Calculated properties

RbZnVO4 (P31c), wavelength: 1064 / crystal optics for second-harmonic generation (r2SCAN's bands, shifted to HSE06's gap) / birefringence at 1064 nm 0.001
Pd2GaSb (P-6m2), wavelength: 633, thickness: 10 / r2SCAN / chroma C* 4 / share of sunlight that a flat surface absorbs 32 % / transmittance of daylight through a film 10 nm thick 32 % / width of the hyperbolic range of photon energy 0.05 eV / contrast of the reflectance between polarisations at 633 nm 40 points / mean absorption of a small sphere in water from 400 to 700 nm 17.0 μm² per μm³
TeSeO₄ (Cmc2₁, no. 36) / r2SCAN+rVV10 / computed band gap 3.4 eV
RhAgCs₂Cl₆ (Fm3̄m, no. 225) / HSE06 / computed least direct gap 2.28 eV
Na₂Ba₄O₆ (R3m, no. 160) / r2SCAN / volume 18 Å³ per atom
Pb₃CaF₈ (Pm3̄m, no. 221) / HSE06 / computed band gap 5.8 eV
SrGeSeS (P2₁, no. 4) / r2SCAN+rVV10 / energy of formation -1.4 eV per atom
Pb₂BO₆N (P3, no. 143) / r2SCAN+rVV10 / net moment 0.0 μB per atom
NiW₂Ti₃Si₃ (Amm2, no. 38) / PBE / energy of formation -0.6 eV per atom
IrThSi₂ (Cmcm, no. 63) / r2SCAN / computed band gap 0.0 eV
Lu₃B₂N₂ (R3̄m, no. 166) / r2SCAN / width of the hyperbolic range of photon energy 0.00 eV / chroma C* 4 / lightness L* 64 / redness a* 0.00 / yellowness b* -4 / least plasma energy over polarisations 2.65 eV
NbTiN₂ (R3̄m, no. 166) / r2SCAN / density 6.94 g/cm³ / energy above competing phases 99 meV/atom / cohesive energy 6.71 eV/atom / states at Fermi level 0.41 per eV per atom
NbAlPbSrO₆ (P4₂/mmc, no. 131) / HSE06 / computed least direct gap 3.89 eV / computed band gap with spin-orbit coupling 3.60 eV
Th2SbAs (R-3m) / PBEsol / density 9.57 g/cm³ / states at Fermi level 0.54 per eV per atom
ZnIr₄B₃ (Pmmm, no. 47) / r2SCAN / volume 11 Å³ per atom [measured: volume 11.44 Å³/atom (diffraction)]
HfCs₂Se₂S (Cmcm, no. 63) / r2SCAN+rVV10 / energy of formation -1.7 eV per atom